Calculated properties

Within PBEsol, the (010) surface of orthorhombic YbPtGe (Pnma, no. 62) (8.7 Å film) is found to have a calculated Eg of 0.00 eV. Experiment gives bulk YbPtGe (Pnma) a band gap of 0 eV (a metal, no gap).
cubic Ba2ZrMnO6 (Fm-3m, no. 225) was studied in DD-RSH-CAM (remark: not the ground state), where its calculated Eg equals 3.34 eV.
A (001)-oriented film of RhPt2Bi4 (about 12 Å thick (on the ordered crystal's own axes)) was studied in HISS+SOC, where its calculated Eg equals 0.00 eV.
Within HSE06, the (001) surface of orthorhombic TiV2Si6 (C222, no. 21) (19.1 Å film) is found to have a calculated Eg of 0.00 eV.
Within HISS, the (010) surface of monoclinic ordered Hg0.5Zn0.5S (Cm, no. 8) (5.9 Å film) is found to have a calculated Eg of 2.85 eV.
The (11-20) surface of rhombohedral CdGa4Sb4S (R3m, no. 160) (8.6 Å film) was studied in HSE06, where its calculated Eg equals 1.47 eV.
Within BEEF-vdW, the (100) surface of Cs2PdH4 (P42/mnm) (15.3 Å film) is found to have a calculated Eg of 2.53 eV.
The (010) surface of orthorhombic ZrPt6Zn5 (Cmmm, no. 65) (6.0 Å film) was studied in HSE06, where its calculated Eg equals 0.00 eV.